Calculated properties

compound, symmetry, case, functional, computed min. direct gap [eV], experimental value
HgYCsSe3, "Cmcm, orthorhombic", after r2SCAN+rVV10 structural relaxation, PBE0, 3.01, "band gap = 2.54 eV (single crystal, (001) face, single-crystal optical absorption)"
double perovskite barium magnesium tungstate, -, -, DFT-HSE06, 4.46, -